Simulation summary

## NaInAs in C2/m
DFT-r2SCAN results
remark: doubtful: the gap is so narrow that the bands may be crossed or inverted
theoretical band gap: 0.12 eV

## Cd3Zn2Te5 in Cm, +1.6% biaxial strain in the (100) plane, other dimensions held
DFT-HSE06 results
remark: doubtful: the k-mesh, or the interpolation on it, may be too coarse
theoretical band gap: 1.56 eV
lab value: Zn0.40Cd0.60Te (alloy, F-43m): band gap = 1.84 eV (film, 4.5 K, exciton photoluminescence plus binding energy)

## Ru$_{7}$Si$_{2}$O$_{12}$ in C2/c, no. 15, with the lattice vectors of Fe$_{7}$Si$_{2}$O$_{12}$
HISS results
remark: doubtful
theoretical band gap: 1.16 eV

## TiBa$_{2}$O$_{2}$S$_{2}$ in P2$_{1}$/m, no. 11
GW (G₀W₀@r2SCAN) results
theoretical band gap: 4.59 eV